Within HSE06, 2H-molybdenum(IV) telluride [P6$_{3}$/mmc] is found to have a calculated band gap of 1.22 eV. Experimentally, it has a band gap of 0.88 eV (2H, 300 K, infrared measurement at ambient conditions). Within r2SCAN+rVV10, averaged at 300 K, SbO(AsO4) [Pnma] is found to have an average hole effective mass of 3.44 m₀. LiC2 [P6/mmm] was studied in PBE, where its atomic volume equals 6.8 A^3/atom. Within PBE, CsW$_{2}$P$_{2}$ [I4/mmm] is found to have a crystal density of 7.96 g cm⁻³, a decomposition energy ΔE$_{d}$ (compound minus competing phases) of 114 meV per atom, an atomization energy per atom of 5.15 eV per atom and an electronic density of states at the Fermi level N(E$_{F}$) of 0.14 per eV per atom.